First-principles data

Ca2LaFeO6 (R-3) was studied in PET-OMat-S (machine-learned potential) (remark: without LO-TO splitting), where its highest optical phonon frequency at Γ equals 543 cm⁻¹. Within DFT (LDA), TiNbCu4 (F-43m, no. 216) ((001) biaxial strain, ε = +2%) is found to have a cell volume per atom of 13.0 A^3/atom. cubic CaHfO3 (at 4 GPa) was studied in HSE06@PBE, where its calculated energy gap equals 5.42 eV. Within DFT-PBE, Co2GaAl (P4/mmm, no. 123) is found to have a cell volume per atom of 11.8 A^3/atom. SrCaTi2O6 (I-42m, no. 121) ((001) biaxial strain, ε = +0.8%) was studied in DFT-PBEsol, where its calculated min. direct gap equals 2.153 eV. B2 NiAl (Pm-3m) (+0.5% biaxial strain in the (001) plane) was studied in MACE-MPA-0 (machine-learned potential), where its cell volume per atom equals 12.0 A^3/atom. In experiments on unstrained NiAl (Pm-3m), the volume is 11.96 Å³/atom (diffraction). Within DFT-PBEsol, TiNi2Cu (Fm-3m, no. 225) is found to have a calculated energy gap of 0.00 eV. Within AM05, Ni8GeSi7 (Cm) is found to have an electronic density of states near the Fermi level (within about 0.4 eV) of 0.291 states/eV per atom. Within PBE+D3(BJ), W3PtS2Se6 (P3m1, no. 156) is found to have a lattice parameter along the a axis of 3.263 angstrom, a c-axis lattice parameter of 25.19 angstrom, a mass density of 9.186 g/cm³, a mean nearest-neighbour (NN) spacing of 2.502 angstrom, a shortest bond length from Pt to its first coordination sphere of 2.549 angstrom and a longest Pt–neighbour distance in the first coordination sphere of 2.559 angstrom. B7N2P3As2 (Imm2, no. 44) was studied in SCAN (remark: doubtful: it includes the strain energy of another functional's geometry), where its formation energy equals -0.18 eV per atom. B2 RbBr (ε_[110] = +1.5%, uniaxial) was studied in PW91 (remark: doubtful), where its directional harmonic mean hole mass ⟨1/mh*⟩⁻¹ equals 1.138 m_e. B1 ZnTe was studied in DFT-PBEsol, where its electronic density of states near the Fermi level (within about 0.2 eV) equals 0.483 states/eV per atom and its avg. Fermi velocity vF equals 6.799 10⁵ m/s. Within DFT-PBE, ferroelectric LiTaO3 (R3c) (+2.25% biaxial strain in the (0001) plane) is found to have a cell volume per atom of 11.2 A^3/atom. Experiment gives unstrained LiTaO3 (R3c) a volume of 10.56 Å³/atom (diffraction). zinc-blende GaBi was studied in revPBE, where its electronic density of states near the Fermi level (within about 0.2 eV) equals 0.119 states/eV per atom. Within MACE-MPA-0 (machine-learned potential), Pb3SnTi2O9 (P4mm) is found to have a C44 of 24.14 GPa, a polycrystalline Poisson's ratio ν (Hill average) of 0.292, a vL (polycrystal) of 3.927 km/s, an isotropic aggregate VS of 2.130 km/s and an elastic-constant Debye temperature TD of 289.2 K. SnSi4Ge5 (Cm, no. 8) (ε_[001] = +2.4%, uniaxial) was studied in DFT (r2SCAN), where its calculated min. direct gap equals 0.761 eV.